* Li3O4Os (#12), (010) facet, 5.8 Å thick layer: r2SCAN meta-GGA (remark: not the ground state) surface energy 1.2 J/m^2
* La2MoO6 (I41/acd): r2SCAN meta-GGA calculated widest DOS gap near the Fermi level EF 2.867 eV, calculated electronic gap between occupied and empty levels 2.867 eV; vs experimental value: optical gap 3.65 eV (at an unstated temperature, by reflection spectroscopy, on a powder)
* BeNaP (#187), indium at the beryllium position, site fraction 1/12: HSE06 hybrid DFT calculated widest DOS gap near the Fermi level EF 0.905 eV, calculated electronic gap between occupied and empty levels 0.000 eV
* CuIn4Pd5 (#123): HSE06 hybrid DFT (remark: doubtful: it includes the strain energy of another functional's geometry) formation energy from the elements -0.6 eV atom⁻¹
* AlGaGeO5 (#36): HSE06+BSE refractive index n at 589 nm with electron-hole interaction 1.910
* GaLa2Rh3Si4 (#115): r2SCAN+SOC electronic DOS in a window of about ±0.4 eV centered on the Fermi energy 0.526 states/eV per atom
* BaPd2SbSn (#11), (010) facet, 9.3 Å thick layer: r2SCAN meta-GGA surface energy 0.8 J/m^2
* KTaO3 (R-3): DFT (PBEsol) calculated widest DOS gap near the Fermi level EF 4.595 eV, calculated electronic gap between occupied and empty levels 4.595 eV; vs experimental value: KTaO3 (perovskite, Pm-3m): band gap 3.5 eV (approximate)
* NiRhSb2Ti2 (#160), neutral vacant titanium site (10-fold site), 24-site supercell, all Δμ = 0 relative to the elemental phases: WC (remark: doubtful: it includes the strain energy of another functional's geometry) E_form -0.2 eV
* Ga5InMg6 (#12), (010) facet, 19.3 Å thick layer: HSE06 hybrid DFT (remark: doubtful: it includes the strain energy of another functional's geometry) surface energy 0.7 J/m^2
* TiMo3S7Se (Pm), neutral Mo vacancy (next to 4 S and 2 Se), 24-atom cell: r2SCAN meta-GGA (remark: doubtful: the cell, or its vacuum, may be too small for this result) electronic DOS in a window of about ±0.4 eV centered on the Fermi energy 0.436 states/eV per atom
* Pd5Pt3W (#44): DFT-LDA (remark: doubtful: it includes the strain energy of another functional's geometry) mixing energy relative to WPt8 and WPd8 in the I4/mmm structure -26.27 meV/atom
* Ti2Nb2C3N (R-3m), Mn substituting for Ti, 1 in 8: vdW-DF3-opt1 electronic DOS in a window of about ±0.4 eV centered on the Fermi energy 0.357 states/eV per atom
* N5Sc4Ti (#139), (110) facet, 4.4 Å thick layer: r2SCAN meta-GGA electronic DOS in a window of about ±0.2 eV centered on the Fermi energy 0.196 states/eV per atom
* AgIn5Te8 (#111), chlorine at the tellurium position (next to 3 In), site fraction 1/16: DFT (PBEsol) energy of substitution -0.2 eV
* Ge4MoW (#123), (110) facet, 7.0 Å thick layer: HSEsol electronic DOS in a window of about ±0.2 eV centered on the Fermi energy 0.563 states/eV per atom
* Si6TaVW (#42), (110) facet, 7.9 Å thick layer: r2SCAN+SOC WF 4.8 eV
* As3In8Sb5 (#160), neutral vacant indium site (site 6 of 8), 48-site supercell, all Δμ = 0 relative to the elemental phases: DFT (PBEsol) E_form 2.0 eV
* NaGaSi (P63/mmc): r2SCAN meta-GGA average volume per atom 23 A^3/atom
* Al3C4Y5 (#127): r2SCAN meta-GGA electronic DOS in a window of about ±0.4 eV centered on the Fermi energy 0.271 states/eV per atom
* FeNbO6Pb2 (#38): HSE06 hybrid DFT (remark: not the ground state) electronic DOS in a window of about ±0.4 eV centered on the Fermi energy 0.000 states/eV per atom, largest atomic spin magnetic moment 4.159 μB; vs experimental value: PbFe0.5Nb0.5O3 (alloy, rhombohedral perovskite, R3): ordered moment 2.55 μB (polycrystal, for Fe, 4.2 K, neutron diffraction)
* Ag2BaGeS4 (#23), (100) facet, 10.0 Å thick layer: PBEsol+D3(BJ) (remark: doubtful: a label or description may not fit the structure that was computed) ionization potential (IP) 5.2 eV
* CoHfPt2 (#139): PET-OMat-S (machine-learned potential) softest optical mode frequency at q = 0 (negative if unstable) 96.83 1/cm
* Cu2RhTi (#139), scandium at the titanium position, site fraction 1/9: r2SCAN meta-GGA unit cell dimension a 3.580 Å, c 8.194 Å, mean distance between the dopant and its 12 nearest neighbours 2.697 Å, ΔV_atom/V_atom 0.810 %
* BiOsSe (#14): r2SCAN meta-GGA unit cell dimension a 6.573 Å, lattice constant b 6.451 Å, c 6.585 Å, density ρ 12.37 g/cm^3, average nearest-neighbor distance 2.545 Å, angle between the a and c axes of the conventional cell 113.2 deg; vs experimental value: density 12.54 g/cm³ (arsenopyrite type, 298 K, X-ray density)
* PtRuTa2 (#12), (001) facet, 4.8 Å thick layer: PET-OMat-S (machine-learned potential) surface energy 1.9 J/m^2
* InCoSb (F-43m), Ir substituting for Co, 1 in 8: PET-OMat-S (machine-learned potential) energy of substitution -0.5 eV
* AsBa2GaSn (#11), (010) facet, 9.2 Å thick layer: HSE06 hybrid DFT electron affinity (EA) 3.0 eV
* Ca2CoNi3P4 (P-4m2), neutral Ca vacancy, 40-atom cell: PBEsol+DMFT maximum PM-phase persistent d-shell moment 0.450 μB, maximum short-time (τ = 0) d-shell moment 1.482 μB
* S4SeSn4 (#87): MACE-MPA-0 (machine-learned potential) average volume per atom 26 A^3/atom
* CuIn5 (I4/mcm): PBEsol+D3(BJ) electronic DOS in a window of about ±0.4 eV centered on the Fermi energy 0.390 states/eV per atom
* Cl3I3K2Mn (#42): PET-OMat-S (machine-learned potential) average volume per atom 35 A^3/atom